Simulation summary

Calculations on Gd$_{2}$Ir$_{3}$Ga in R-3m, #166 with DFT (r2SCAN) yield a volume of 18.0 Å³/atom.

Calculations on PNH$_{3}$I$_{3}$ in P1, #1 with optB86b-vdW yield a volume of 23.8 Å³/atom.

With DFT (r2SCAN), we obtain for RbFeO2 in Pna21 a volume of 17.1 Å³/atom. When RbFeO2 (Pbca) is measured, the volume is 16.86 Å³/atom (298 K, diffraction).

Calculations on LiFeNbO$_{4}$ in Cm, #8 with r2SCAN+U yield a volume of 11.2 Å³/atom.

Calculations on RaSrLaI7 in C2/m with r2SCAN+rVV10 yield a volume of 74.6 Å³/atom.

Calculations on YAl$_{3}$C$_{3}$ in P6$_{3}$/mmc, #194 with DFT (r2SCAN) yield a volume of 12.5 Å³/atom.

Calculations on Ni2ZnB in Cmcm (spin polarization neglected) with DFT (r2SCAN) yield a volume of 9.9 Å³/atom.

Calculations on AgSrF$_{4}$ in I4/mcm, #140 with DFT-PBE yield a volume of 16.2 Å³/atom.

With DFT-PBE, we obtain for I in P3121 a volume of 47.8 Å³/atom. Experiment gives I (Cmce) a volume of 41.15 Å³/atom (100 K, diffraction).

Calculations on AuSnF$_{8}$ in Cm, #8 with DFT-PBE yield a volume of 19.8 Å³/atom.

Calculations on thenardite (Na$_{2}$SO$_{4}$) with DFT (r2SCAN) yield a volume of 12.5 Å³/atom. As measured, Na2SO4 (Fddd) has a volume of 12.67 Å³/atom (diffraction).

Calculations on Y$_{2}$InGe$_{2}$ in P4/mbm, #127 with DFT (r2SCAN) yield a volume of 22.8 Å³/atom.

With HSEsol, we obtain for TlSrI3 in R3c a volume of 46.2 Å³/atom.

Calculations on KRhP in P4/nmm, #129 with DFT (r2SCAN) yield a volume of 27.2 Å³/atom.

With DFT (r2SCAN), we obtain for ReGeAs in C2/m, #12 a volume of 16.2 Å³/atom.

Calculations on MnCr$_{5}$O$_{16}$ in P2/m, #10 with r2SCAN+U yield a volume of 13.3 Å³/atom.

With DFT-PBEsol, we obtain for KPd$_{3}$O$_{6}$ in Cmcm, #63 a volume of 15.5 Å³/atom.

Calculations on LiNi$_{5}$Si$_{2}$ in R-3m, #166 with DFT (r2SCAN) yield a volume of 10.4 Å³/atom.

Calculations on CrSeBr in I4$_{1}$md, #109 with DFT-PBE yield a volume of 24.0 Å³/atom.

With DFT (r2SCAN), we obtain for LiLaNb2O7 in I-4m2 a volume of 13.5 Å³/atom.

Calculations on TeClF5 in P1 with r2SCAN+D4 yield a volume of 17.6 Å³/atom.

With DFT (r2SCAN), we obtain for EuSi(BO$_{3}$)$_{2}$ in R-3, #148 a volume of 10.2 Å³/atom.

With hybrid DFT (HSE06), we obtain for KSrBiF$_{6}$ in Imm2, #44 a volume of 16.6 Å³/atom.

Calculations on Sr$_{2}$Ta$_{3}$O$_{9}$ in P4/mmm, #123 with DFT (r2SCAN) yield a volume of 13.5 Å³/atom.